DFT results

As measured, SiO2 (P42/mnm) has a volume of 7.76 Å³/atom (diffraction). stishovite (silica) (space group P4₂/mnm) was studied in PBEsol+D3(BJ), where its atomic volume equals 8 Å3/atom.
zinc-blende gallium nitride (+3% (001) biaxial strain, out-of-plane dimension fixed) was studied in PBEsol, where its lowest zone-center optical phonon frequency (negative if imaginary) equals 486.4 cm-1.